DFT-r2SCAN gives an In-on-Ga substitution (next to 4 Sb) in Ga4Al2AsSb5 (space group P1, no. 1) (1 of 12 replaced) a substitutional energy of 0.13 eV. optPBE-vdW gives a neutral Ta vacancy in Ti3TaCoAl5 (space group P4mm) (40-atom cell) a N(E) within ~0.4 eV of E_F of 0.724 states/eV per atom, a spin polarization near the Fermi level of 0.32 % and a highest spin moment of any atom of 0.130 Bohr magnetons. r²SCAN+D3(BJ)-ATM gives a sheet of ZrS2I2 (space group C2/m) (1 layer) an ionisation energy of 6.35 eV. HSE06+D3(BJ) predicts that a Te-on-Se substitution (6-fold site) in bismuth selenide (Bi8Se3) (space group C2/m, no. 12) (1 of 9 replaced) (remark: doubtful) has a substitutional energy of 0.44 eV. PET-OMat-S (machine-learned potential) predicts that the (100) surface of VGeSb (space group P4/nmm) (7.2 Å film) has a surface energy of 1.17 J/m2. DFT-PBEsol predicts that neutral Ge on the Mg site in magnesium copper aluminum germanide (Mg3CuAl3Ge2) (space group P31m, no. 157) (vs. pure elements, 27 atoms/cell) has an E_f of 0.83 eV. HLE17 gives a neutral Rb interstitial in RbCaVCl6 (space group P312) (27-atom cell) a total magnetic moment per cell of 7.001 Bohr magnetons and a highest spin moment of any atom of 2.294 Bohr magnetons. rVV10 predicts that palladium vanadium telluride (PdV2Te6) (space group C2/m, no. 12) has a mean atomic volume of 26.6 A^3/atom. DFT-PBEsol predicts that Co3PtNi2 (space group C2/m) has a formation energy from the elements of 0.00 eV per atom. DFT-r2SCAN predicts that WSiO4 (space group I41md, no. 109) (remark: doubtful: the cell and its end members may not have kept one structure) has a ΔH_mix relative to SiO2 (P42/mnm) and WO2 (P42/mnm) of 180.1 meV/atom. HSE12s gives a (110) slab of lanthanum zirconium telluride (LaZrTe3) (space group C2/m, no. 12) (7.8 Å thick) a calculated bandgap energy of 0.34 eV. DFT-r2SCAN gives LaPtGa2Al intermetallic (space group Imm2, no. 44) a N(E) within ~0.2 eV of E_F of 0.449 states/eV per atom. r²SCAN+rVV10 gives Bi substituting for Se in MgCdSe2 (space group P-4m2) (1 in 16) (remark: doubtful: it includes the strain energy of another functional's geometry) a substitutional energy of 3.42 eV. PET-OMat-S (machine-learned potential) gives titanium manganese antimonide (TiMn2Sb) (space group Fm-3m, no. 225) (remark: without LO-TO splitting) a top zone-centre optical mode of 240 1/cm. HISS gives a (001) slab of lanthanum cobalt germanide (LaCoGe2) (space group Cmcm, no. 63) (8.4 Å thick) a calculated bandgap energy of 0.00 eV. SCAN predicts that silver mercury tin sulfide (Ag2HgSnS4) (space group Pmn21, no. 31) (remark: doubtful: it includes the strain energy of another functional's geometry) has a formation energy from the elements of -0.28 eV per atom. MS0 predicts that a KAg2PSe4(100) slab (space group I-42m, no. 121) (6.8 Å thick) (remark: doubtful: it includes the strain energy of another functional's geometry) has a surface energy of 0.13 J/m2. In experiments on undoped Sr3V2O8 (R-3m), the band gap is 3.75 eV (powder, UV-vis diffuse reflectance). DD-r²SCANH predicts that a Ce-on-vanadium substitution in strontium orthovanadate (space group R-3m, no. 166) (1 of 4 replaced) (remark: doubtful: differences from other cells or methods may come from unequal k-meshes, smearings or other settings) has a calculated widest band gap in the vicinity of the Fermi level of 2.487 eV, a total magnetic moment per cell of 0.500 Bohr magnetons and a highest spin moment of any atom of 0.156 Bohr magnetons. DFT (LDA) gives a neutral Ru vacancy defect in calcium ruthenium germanide (Ca3Ru4Ge4) (space group I-43m, no. 217) (supercell size: 44 atoms) a N(E) within ~0.4 eV of E_F of 0.524 states/eV per atom. optPBE-vdW gives a (110) slab of HfRhCuAl intermetallic (space group F-43m, no. 216) (6.6 Å thick) a N(E) within ~0.2 eV of E_F of 0.586 states/eV per atom. r²SCAN+rVV10 gives a (100) slab of lead tin sulfide (Pb4SnS5) (space group I4/m, no. 87) (13.9 Å thick) an electron affinity of 3.95 eV. PET-MAD-S 1.6 (machine-learned potential) predicts that Ca3PdCu (space group P21/m) has a mean atomic volume of 25.9 A^3/atom. DFT-HSE06 predicts that NbVRh2In intermetallic (space group I4mm, no. 107) has a ΔH_mix relative to V2Rh2In (I4/mmm) and Nb2Rh2In (I4/mmm) of 10.12 meV/atom. DFT-HSE06 predicts that an ordered PbSn2S1.5Se1.5(10-10) slab (space group P-3m1, no. 164) (3.6 Å thick) has an electron affinity of 3.80 eV. SevenNet-0 (machine-learned potential) gives lithium aluminum tin selenide (LiAlSnSe4) (space group Imma, no. 74) a mean atomic volume of 23.7 A^3/atom. PET-OMat-S (machine-learned potential) predicts that a (10-10) slab of titanium indium nitride (Ti6In2N) (space group P-3m1, no. 164) (10.2 Å thick) has a surface energy of 1.45 J/m2. r²SCAN+D3(BJ) predicts that a neutral V vacancy in MoVS2Se2 (space group P-6m2) (24-atom cell, from the pure elements) (remark: doubtful: the cell, or its vacuum, may be too small for this result) has an E_f of 5.20 eV. r²SCAN+D3(BJ)-ATM predicts that a Ga-on-B substitution in Y2Ru2BSi2 (space group C2/m, no. 12) (1 of 4 replaced) has a N(E) within ~0.4 eV of E_F of 0.411 states/eV per atom. DFT-r2SCAN gives TlHfSe2Cl (space group P21/m, no. 11) a mean atomic volume of 28.9 A^3/atom. r²SCAN+SOC predicts that a Ti-on-Sc substitution in ScHf2Pt2 intermetallic (space group P4/mbm, no. 127) (1 of 6 replaced) has a N(E) within ~0.4 eV of E_F of 0.869 states/eV per atom. optPBE-vdW predicts that Y2Ru4BCP2 (space group C2/m) has a N(E) within ~0.4 eV of E_F of 0.466 states/eV per atom and a ΔH_mix relative to YRu2CP (Cmcm) and YRu2BP (Cmcm) of -1.287 meV/atom. DFT-HSE06 predicts that a neutral Zn self-interstitial in Zn6SSe2Te3 (space group Cm, no. 8) (supercell size: 24 atoms) has a maximum atomic displacement in the host lattice of 0.335 Å.